First-principles data

At the HSEsol level, Sr2GeO4 [I4/mmm] (+1% biaxial strain in the (001) plane) shows a calculated smallest direct gap of 4.777 eV.
According to PBEsol, Ni4MnCu3 [Fmm2] has a volume of 11.0 Å³/atom.
According to vdW-DF, SnCoAg$_2$S$_4$ [I$\bar{4}$2m] (biaxial ε$_∥$ = +1.6%, (100) plane) has a largest spin moment on one atom of 2.260 μB.
According to HISS, Al$_4$Pt [R$\bar{3}$m] has a volume of 15.7 Å³/atom.
According to HSE06, Ag$_6$As$_2$O$_6$SeS [R3] has a calculated band gap of 1.49 eV.
At the r²SCAN0 level, Ir$_2$SbAsSe$_2$ [P2$_1$] (-2.25% [001] uniaxial strain, lateral dimensions fixed) shows a calculated smallest direct gap of 2.945 eV.
At the r²SCAN+D3(BJ) level, VMgAsO$_2$F$_8$ [Cm] (lattice parameters set to MgNbVO$_2$F$_8$ values) (remark: doubtful: two programs disagree under rVV10) shows a mean distance from the As site to its first shell of neighbours of 1.593 Å.
According to r²SCAN, ScSr$_2$PO$_6$ [Fm$\bar{3}$m] has a mean electron mass of 1.09 m_e.
At the evGW@r²SCAN level, SnW$_2$S$_3$Se$_3$ [Cm] shows a calculated band gap of 0.78 eV.
According to PBEsol, Cu$_2$MgPd$_3$ [P$\bar{3}$m1] (remark: without LO-TO splitting) has a top optical phonon of 323 cm-1.
Experimentally, Ir3Nb (Pm-3m) has a volume of 14.75 Å³/atom (diffraction). According to r²SCAN, Ir$_3$Nb [P6$_3$/mmc] has a volume of 14.8 Å³/atom.
According to SOGGA, ZnSiN2 [I-42d] (remark: without LO-TO splitting) has a top optical phonon of 890 cm-1.